Calculated properties

1. TmMgAgSb2 (P3m1): r2SCAN+rVV10 bulk modulus B 63 GPa
2. Ba4CF22N2Ti4 (No. 2): r2SCANh (remark: without LO-TO splitting) highest optical phonon frequency at Γ 2203 cm-1
3. AlNY3 (No. 221): r2SCAN meta-GGA ρ 4.71 g/cm3, E_hull (compound itself excluded from the hull) -74 meV per atom, cohesive energy of the solid 5.21 eV/atom, density of states at the Fermi level 0.40 per eV per atom
4. AsGe5HgSbSi2 (No. 44): r2SCANh ρ 5.60 g/cm3, E_hull (compound itself excluded from the hull) 98 meV per atom
5. C4SiTi6 (No. 63): r2SCAN, for the best-conducting or the mean polarisation (remark: above a zero of ε1 at 1.02 eV that is too damped to count) lowest plasmon energy ħω_p (highest-conductivity or averaged polarization) 20.95 eV
6. Al6(C3H8N6)F20·2H2O (No. 1), gap: HSE06, wavelength: 200, thickness: 500: an independent-particle absorption spectrum (r2SCAN+rVV10, shifted to HSE06's gap) theoretical absorption onset offset E_onset − Eg 0.06 eV, birefringence at 200 nm 1.478
7. InN2W (No. 187), spin-orbit: if heavy: Eliashberg theory (on r2SCAN's linear response, with PBEsol's spin-orbit correction) clean-limit coherence length (r2SCAN, with any SOC correction) 30 nm, relative width of the superconducting gap distribution on the Fermi surface in r2SCAN, with any spin-orbit coupling correction 45 %, electron–phonon coupling constant times mean square phonon energy (r2SCAN, including any spin–orbit correction) 1479 meV²
8. AlDy2Ir3 (No. 166): r2SCAN meta-GGA (remark: 4f moments left out) magnetic moment per atom 0.0 μB per atom
9. Ir2Mo (No. 59), (010) surface: r2SCAN meta-GGA E_surf 3.2 J m-2
10. CrVO2(OH)2 (Pm): r2SCAN+rVV10 G-modulus 43 GPa, elastic modulus 116 GPa
11. Lu3O7V (No. 12): HSE06 hybrid DFT theoretical Eg (direct) 4.60 eV
12. CaNbN2 (R-3m), double counting: following, bands: r2scan, kelvin: 600, wavelength: 633: r2SCAN+DMFT at 600 K with no U on the anions, paramagnetic, from the conductivity under 0.5 eV DMFT plasma frequency from the optical conductivity below 0.5 eV 4.59 eV
13. CInTe (No. 187): r2SCAN+rVV10 atomic volume 27 Å^3/atom
14. LaO6SbSn (No. 149): r2SCAN meta-GGA magnetic moment per atom 0.0 μB per atom
15. Ni2Pd3 (No. 139): r2SCAN meta-GGA atomic volume 13 Å^3/atom
16. BeCu2Se4Si (No. 31): r2SCAN meta-GGA atomic volume 20 Å^3/atom
17. CsIn2Sb2 (No. 71), (105) surface: r2SCAN+rVV10 electron work function 3.2 eV
18. C2Cl2Zr3 (No. 186): r2SCAN meta-GGA magnetic moment per atom 0.0 μB per atom
19. GeSi (No. 187): HSE06 hybrid DFT theoretical Eg 0.9 eV [measured: Si0.5Ge0.5 (alloy, amorphous): optical gap = 1.43 eV (film, hydrogenated a-Si,Ge:H, about 50 at.% Ge, magnetron sputtered, Tauc plot)]
20. wurtzite MnO: r2SCAN meta-GGA G-modulus 23 GPa, elastic modulus 66 GPa [measured: MnO (cubic, Fm-3m): Young's modulus = 173 GPa (polycrystal, 293 K); MnO (manganosite, Fm-3m): shear modulus = 68.7 GPa (298 K)]
21. Ag2As3BiNi2O12 (No. 142), (001) surface: r2SCAN+U (remark: may be polar) E_surf 1.0 J m-2
22. MgCdZn2Sb4 (P21): r2SCAN meta-GGA formation energy -0.2 eV/atom
23. TiFeIrAl (F-43m): r2SCAN meta-GGA formation energy -0.8 eV/atom
24. MoSi3Tc4 (No. 63): isotropic Eliashberg theory in r2SCAN superconducting Tc within the isotropic approximation to Eliashberg theory 2.2 K
25. Ag4Ba3Sr3Te14 (No. 147): r2SCAN+rVV10 G-modulus 13 GPa, elastic modulus 36 GPa
26. TiNiSi-type CoGeMn, (112) surface: r2SCAN meta-GGA electron work function 4.5 eV
27. GaPb5Y2 (No. 123): r2SCAN meta-GGA bulk modulus B 56 GPa
28. K4BaU3O12 (Fmm2): r2SCAN+rVV10 atomic volume 18 Å^3/atom [measured: K4BaU3O12 (Im-3m): volume = 16.59 Å³/atom (diffraction)]
29. IrRhSe3 (No. 148), (2-1-13) surface: r2SCAN+rVV10 E_surf 1.2 J m-2
30. Cs2Hf3O8 (No. 12): HSE06 hybrid DFT formation energy -2.8 eV/atom
31. Ba2NbO6Tl (No. 225): G₀W₀@r2SCAN n-type Fermi surface complexity factor Nv*K* from G0W0 2.9, minimum eigenvalue of the G0W0 electron effective mass tensor 0.32 m₀, me* (G0W0, heaviest direction) 0.32 m₀, assured electron Fermi-surface complexity factor Nv*K* at the G₀W₀ level 2.9, assured m*_DOS,e (G₀W₀) 0.66 m₀
32. cubic antiperovskite BiNSr3: r2SCAN meta-GGA bulk modulus B 48 GPa